trigonal Nb4Ta3Mo2 (P-3m1, No. 164), 6 GPa by r²SCAN+SOC -> cell volume per atom 17 Å^3/atom
orthorhombic In8As3Sb5 (C222, No. 21) by PBEsol -> cell volume per atom 25 Å^3/atom
orthorhombic Mg3YTe4 (Cmmm, No. 65) by r2SCAN -> cell volume per atom 28 Å^3/atom
monoclinic Ti2Sn3S5Se5 (Cm, No. 8), +4.5% biaxial strain parallel to (001) by rev-vdW-DF2 -> cell volume per atom 24 Å^3/atom
orthorhombic SmAuGe (Cmc2_1, No. 36), -3% biaxial strain parallel to (0001) by SevenNet-0 (machine-learned potential) -> cell volume per atom 22 Å^3/atom
Li9BiSb2 (Immm), +1.5% biaxial strain in the (001) plane by r2SCAN -> cell volume per atom 18 Å^3/atom
monoclinic Ag3InGa2Se6 (C2/m, No. 12), +1.5% uniaxial strain parallel to [100] by r2SCAN -> cell volume per atom 21 Å^3/atom
Zr2Pd2InBi (I-42d) by PET-OMAD-S (machine-learned potential) -> cell volume per atom 22 Å^3/atom
NbPt3 (I4/mmm), +2.4% biaxial strain in the (001) plane by CHGNet 0.3.0 (machine-learned potential) -> cell volume per atom 16 Å^3/atom; vs observed: unstrained NbPt3 (P21/m): volume 15.35 Å³/atom (diffraction)
monoclinic OsAsP (P2/m, No. 10) by SevenNet-l3i5 (machine-learned potential) -> cell volume per atom 16 Å^3/atom
cubic TiIn7 (Fm-3m, No. 225) by HSE06 -> cell volume per atom 24 Å^3/atom
tetragonal FeIr4Cd3 (P4/mmm, No. 123) by r²SCAN+rVV10 -> cell volume per atom 16 Å^3/atom
monoclinic ZrVSi2O7 (C2, No. 5), ferromagnetic (110) planes stacked antiferromagnetically by PBEsol -> cell volume per atom 12 Å^3/atom
trigonal MgCu7S5Se3 (P3m1, No. 156), +1% biaxial strain parallel to (0001) by SOGGA -> cell volume per atom 18 Å^3/atom
Ti4AuAsP2 (P-6m2) by MACE-MPA-0 (machine-learned potential) -> cell volume per atom 17 Å^3/atom
tetragonal Hf3VFe4 (P4/mmm, No. 123) by LDA -> cell volume per atom 14 Å^3/atom
orthorhombic KBa2BiO5 (Immm, No. 71), -1% biaxial strain parallel to (010) by MACE-MPA-0 (machine-learned potential) -> cell volume per atom 20 Å^3/atom
orthorhombic Ca4NiAu3 (Pmm2, No. 25) by PET-OMat-S (machine-learned potential) -> cell volume per atom 25 Å^3/atom
tetragonal CoGaAl (P4_2/mmc, No. 131), +1% uniaxial strain parallel to [001] by PBEsol -> cell volume per atom 15 Å^3/atom
tetragonal YPt2Ge2 (P4/nmm, No. 129) by r2SCAN -> cell volume per atom 18 Å^3/atom
rhombohedral LiGe2 (R-3m, No. 166) by r2SCAN -> cell volume per atom 20 Å^3/atom
monoclinic C8H8BrNO2 (P2_1, No. 4) by PET-OMat-S+D3(BJ) (machine-learned potential) -> cell volume per atom 10 Å^3/atom; vs observed: volume 10.97 Å³/atom (296 K, diffraction)
monoclinic Se3Te2 (Cc, No. 9) by rev-vdW-DF2 -> cell volume per atom 35 Å^3/atom
chalcopyrite CuGaSe2 (I-42d), -1.6% biaxial strain in the (110) plane by r2SCAN -> cell volume per atom 21 Å^3/atom; vs observed: unstrained CuGaSe2 (I-42d): volume 21.76 Å³/atom (293 K, diffraction)
LaFeSi3 (I4mm) by PBEsol -> cell volume per atom 17 Å^3/atom
tetragonal K2BaIrO4 (I-4m2, No. 119) by HSE06 -> cell volume per atom 18 Å^3/atom
monoclinic Rb2GeBr3Cl2I (Cm, No. 8) by PBEsol -> cell volume per atom 32 Å^3/atom
C19Cr2Fe3O19Sb2 (P-1), -2% uniaxial strain along [010] by rVV10 (remark: doubtful: the cell isn't fully relaxed) -> cell volume per atom 16 Å^3/atom; vs observed: unstrained C19Cr2Fe3O19Sb2 (P-1): volume 16.67 Å³/atom (293 K, diffraction)
orthorhombic Ti2Ga3 (Cmcm, No. 63) by SevenNet-0 (machine-learned potential) -> cell volume per atom 16 Å^3/atom; vs observed: Ti2Ga3 (P4/m): volume 15.84 Å³/atom (diffraction)
KBiF6 (R-3) by N12 -> cell volume per atom 16 Å^3/atom; vs observed: KBiF6 (P-4c2): volume 17.33 Å³/atom (diffraction)
rhombohedral Pb4SSe2Te (R3m, No. 160) by PET-MAD-S 1.6 (machine-learned potential) -> cell volume per atom 30 Å^3/atom
monoclinic InPTe (C2/m, No. 12) by r²SCAN+D3(BJ) -> cell volume per atom 29 Å^3/atom